MgMn$_{2}$Au$_{2}$Sn (Imm2) by PBEsol (remark: not the ground state) => atomic volume 18.0 A^3/atom
Zn$_{3}$In$_{2}$O$_{6}$ (R3m) by r2SCAN => atomic volume 12.7 A^3/atom
Mg$_{6}$ZnCd$_{3}$ (Cm) by PBEsol (remark: doubtful: it relaxed to a cell whose proportions differ from the given one's by over 8%) => atomic volume 21.4 A^3/atom
Zr2PdCu3Al2 (P3m1) by r2SCAN => atomic volume 15.8 A^3/atom
K$_{2}$GeBr$_{4}$ (C2/m), +1% (001) biaxial strain by BEEF-vdW => atomic volume 34.6 A^3/atom
VCrC (P3m1) by MACE-MPA-0 (machine-learned potential) => atomic volume 10.3 A^3/atom
CrFeIr$_{2}$ (I-4m2) by HSE06 => atomic volume 13.8 A^3/atom
weberite-type La3TaO7 (Cmcm), -0.5% uniaxial strain along [100] by r2SCAN => atomic volume 15.0 A^3/atom
Sn4PbGeSi2 (Cm), -1.5% biaxial strain in the (001) plane by PBEsol => atomic volume 29.1 A^3/atom
TFE (P2$_{1}$/c), P = 4 GPa by r2SCAN+rVV10 => atomic volume 10.0 A^3/atom
Mo2Sn3Sb (Fmm2) by HSE06 => atomic volume 20.4 A^3/atom
Zn$_{2}$Sn$_{2}$S$_{3}$Se (Cm) by HISS => atomic volume 25.0 A^3/atom
N$_{2}$H$_{8}$AtCl (F-43m), P = 1.5 GPa by r2SCAN => atomic volume 11.4 A^3/atom
calcium titanium oxide (R-3) by PET-OMAD-S (machine-learned potential) => atomic volume 11.9 A^3/atom [measured: CaTiO3 (Pnma): volume = 11.17 Å³/atom (298 K, diffraction)]
Pb$_{7}$SSe$_{5}$Te (R3m) by r2SCAN => atomic volume 29.8 A^3/atom
TiRh2Al3 (P4/mmm), -0.75% biaxial strain in the (001) plane by PBEsol => atomic volume 14.0 A^3/atom